Calculated properties

At the WC level, SnSi2Ge3 in I-4m2, No. 119 (remark: doubtful: the gap is so narrow that the bands may be crossed or inverted) shows a calculated band gap of 0.14 eV.
At the DFT-r2SCAN level, BaAgAuSiSe4 in C2, No. 5 shows a calculated band gap of 0.92 eV.
According to WC, Mo2P3 in P-6m2, No. 187 has a density of states within about 0.2 eV of the Fermi level of 0.221 states/eV per atom.
According to DFT-HSE06, RbNa2H3 in Immm, No. 71 has a calculated band gap of 4.06 eV.
According to DFT-PBEsol, Sn3Si6C in Cm, No. 8 has a volume of 21.7 Å³ per atom.
Experiment gives ZnTe (F-43m) a density of 5.636 g/cm³ (300 K). At the DFT-r2SCAN level, rock-salt ZnTe in Fm-3m shows a density of 6.817 g/cm³, a mean distance to the nearest neighbour of 2.864 Å, a lattice constant a of 5.729 Å and a mean distance from the Zn site to its 6 nearest neighbours of 2.864 Å.
As measured, BaCu2O2 (I41/amd) has a volume of 16.48 Å³/atom (diffraction). At the PET-OMAD-S (machine-learned potential) level, BaCu2O2 in I4_1/amd, No. 141 shows a volume of 16.1 Å³ per atom.
According to DFT-r2SCAN, NaLa2TaO6 in P2_1/c, No. 14 (uniaxial [100] strain of +3%, laterally clamped) has an energy relative to the unstrained cell of 7.708 meV/atom and a uniaxial stress, positive in tension of 5.813 GPa.
At the TM level, HfTi2In in P4/mmm, No. 123 shows a density of states within about 0.2 eV of the Fermi level of 0.994 states/eV per atom.
According to DFT-r2SCAN, WPd2 in Immm, No. 71 has a lowest optical phonon at the zone centre (negative if imaginary) of 116.5 cm⁻¹.
According to PBE0-1/3, KRb3SeSO6 in P3m1, No. 156 has a calculated band gap of 7.06 eV.
At the PBEsol+D3(BJ)-ATM level, MgGa2S4 in P-42m, No. 111 shows a mean electron effective mass of 0.24 electron masses.
According to DFT-HSE06, Rb2Cd2F4BrCl in I4mm, No. 107 (at 1 GPa) has a calculated smallest direct gap of 4.696 eV.
According to MS2, MgYPdCu in F-43m, No. 216 has a formation energy of -0.44 eV per atom.
At the PET-MAD-S 1.6 (machine-learned potential) level, In6PSb5 in C222, No. 21 shows a shear modulus (Hill average) of 21.55 GPa, a Young's modulus (Hill average) of 55.89 GPa, a highest zone-centre vibration of the computed cell of 279.4 cm⁻¹, a Poisson's ratio (Hill average) of 0.297, a Vickers hardness (empirical estimate) of 3.254 GPa and a longitudinal speed of sound in a polycrystal of 3.671 km/s.
According to DFT-r2SCAN, Hf2GaC in R-3m, No. 166 (uniaxial [11-20] strain of +1.5%, laterally clamped) has a lowest optical phonon at the zone centre (negative if imaginary) of 115.1 cm⁻¹.